DFT results

DFT-LDA run on EuTe in Fm-3m, (001) face, 15.9 Å film finished: net spin moment = 3.48 μB per atom
optB88-vdW run on B2 FeRh in Pm-3m, (110) face, 17.0 Å film finished: net spin moment = 2.11 μB per atom
GGA-PBEsol run on CrFe in Pm-3m finished: net spin moment = 0.93 μB per atom; vs observed: Fe0.5Cr0.5 (alloy, Im-3m): saturation moment per atom 0.93 μB (saturation magnetisation at 0 K)
DFT-LDA run on Fe2CoNi in Cm finished: net spin moment = 1.83 μB per atom
rev-vdW-DF2 run on CrNbS2Se2 in P2/m finished: net spin moment = 0.41 μB per atom
GGA-PBE run on Nb3Co8 in C2/m finished: net spin moment = 0.53 μB per atom
GGA-PBEsol run on CoPtPdNi in P4mm finished: net spin moment = 0.82 μB per atom
vdW-DF-cx run on AgCrS2 in R3m finished: net spin moment = 0.75 μB per atom
GGA-PBEsol run on FeNi6 in C2/m, (100) surface, 4.1 Å film finished: net spin moment = 1.04 μB per atom
GGA-PBEsol run on TaV2Co6Ni3 in R-3m finished: net spin moment = 0.18 μB per atom
PBE+D3(BJ) run on Ti2Cl3Br3 in Cm, sheet, 2 layers finished: net spin moment = 0.25 μB per atom
GGA-PBEsol run on Fe2PtPd in Pmmm finished: net spin moment = 1.63 μB per atom
GGA-PBEsol run on PtCrSb2, (10-10)-cut slab, about 7 Å thick finished: net spin moment = 0.80 μB per atom
GGA-PBE run on CdO, (001)-cut slab, about 7 Å thick, with Cu for the outermost Cd finished: net spin moment = 0.21 μB per atom
GGA-PBE run on TiNbO4 in I-4m2, (100) face, 5.9 Å film finished: net spin moment = 0.07 μB per atom
GGA-PBE run on Mn2NiZn in P4/mmm, (110) face, 8.3 Å film finished: net spin moment = 2.01 μB per atom
GGA-PBE run on L12 Ni3Mn, (111) face, 8.1 Å film finished: net spin moment = 1.30 μB per atom
GGA-PBEsol run on Ni3Fe in I4/mmm, (100) face, 5.2 Å film finished: net spin moment = 1.26 μB per atom
GGA-PBEsol run on Ni2MnGa in I4/mmm finished: net spin moment = 1.01 μB per atom; vs observed: Ni2MnGa (L21, Fm-3m): saturation moment per atom 1.04 μB (spontaneous magnetisation at 4.2 or 5 K)
rev-vdW-DF2 run on CrCl3 in P3212, two-dimensional crystal, 1 layer finished: net spin moment = 0.75 μB per atom
PBE+U run on Ca2TiMn2O8 in C2/m finished: net spin moment = 0.46 μB per atom
DFT-LDA run on CoNiCu in C2/m, (100) face, 12.2 Å film finished: net spin moment = 0.69 μB per atom
GGA-PBE run on CoAl in R-3m, (10-10) surface, 5.4 Å film finished: net spin moment = 0.41 μB per atom
r²SCAN run on FeNiB, (010)-cut slab, about 8 Å thick ({100} on the underlying tetragonal axes), with Co for the outermost Fe finished: net spin moment = 0.77 μB per atom
GGA-PBE run on B2 CoFe in Pm-3m, (110) face, 16.1 Å film finished: net spin moment = 2.26 μB per atom
LDA+U run on TiVO4 in Pc finished: net spin moment = 0.17 μB per atom
GGA-PBEsol run on Ba2ZrRuO6 in Fm-3m finished: net spin moment = 0.20 μB per atom
GGA-PBE run on β-FeB, (001) face, 8.0 Å film finished: net spin moment = 0.89 μB per atom
r²SCAN run on CrAs, (010) film, about 7 Å thick, with Sb for the outermost As finished: net spin moment = 1.55 μB per atom
PBE+D3(BJ) run on VS2 in P63/mmc, sheet, 1 layer finished: net spin moment = 0.31 μB per atom
GGA-PBE run on rock salt EuO finished: net spin moment = 3.47 μB per atom; vs observed: saturation moment per atom 3.4 μB (ground state)
WC run on Cr, (001)-cut slab, about 10 Å thick, with Fe for the outermost Cr (remark: doubtful) finished: net spin moment = 0.50 μB per atom